DFT results

Q: What does r2SCAN give for NaOsO3 [Pnma]?
A: The elastic stiffness c66 is 80.1 GPa.

Q: What does r2SCAN give for iron oxychloride [Pmmn]?
A: The elastic stiffness c44 is 4.7 GPa and the elastic stiffness c66 is 54.6 GPa.

Q: What does PBE give for Mn2ZnAs2 [P-3m1]?
A: The cell volume per atom is 18.1 A^3/atom.
In experiments on Mn2ZnAs2 (P-3m1), the volume is 19.13 Å³/atom (diffraction).

Q: What does PBEsol give for Ba3P3O10Cl [Pca2_1]?
A: The cell volume per atom is 16.4 A^3/atom.
In experiments on it, the volume is 16.64 Å³/atom (293 K, diffraction).

Q: What does r2SCAN give for tetragonal BiOI [P4/nmm]?
A: The ΔHf is -1.05 eV/atom.

Q: What does HSE06+D3 give for CaBi2 [Cmcm]?
A: The ΔHf is -0.69 eV/atom.

Q: What does LDA give for Y3Ga5O12 garnet?
A: The modulus of elasticity in shear (isotropic) is 89.6 GPa, the Young's modulus of a randomly oriented polycrystal is 231 GPa, the isotropic transverse contraction ratio is 0.291, the elastic stiffness c11 is 298 GPa, the elastic stiffness c12 is 128 GPa and the elastic stiffness c13 is 128 GPa.
Measurements on it find a shear modulus of 92 GPa (garnet, single crystal, average from measured elastic constants, Brillouin scattering), a Young's modulus of 235 GPa (garnet, single crystal, average from measured elastic constants, Brillouin scattering), a Poisson's ratio of 0.28 (garnet, single crystal, average from measured elastic constants, Brillouin scattering), a C11 of 290.3 GPa (garnet, single crystal, 300 K) and a C12 of 117 GPa (garnet).

Q: What does LDA give for magnesium thiogallate [C2/c]?
A: The high-frequency dielectric constant is 6.07.

Task: estimate the SCAN result for ytterbium phosphate [I4_1/amd].
Answer: theoretical energy band gap 1.03 eV

Task: estimate the r2SCAN result for wakefieldite (cerium vanadate).
Answer: incompressibility 109 GPa
Measurements on it find a bulk modulus of 125 GPa (zircon, powder, 300 K, high-pressure synchrotron XRD).

Q: What does HSE06 give for CuFeSe2 [P-42m] (remark: in its own antiferromagnetic order)?
A: The net spin moment is 0.00 μB per atom.

Q: What does RPBE give for RbAuI3 [C2/m] (remark: it relaxed far from the starting structure)?
A: The unit-cell parameter a is 13.556 Å, the length of lattice vector b is 8.465 Å, the lattice constant c is 10.309 Å and the crystallographic angle β is 108.59 °.
In the lab, RbAuI3 (C2/m) shows a = 13.447, b = 7.873, c = 8.767 Å (single crystal, 200 K, single-crystal X-ray diffraction, on the paper's own axes).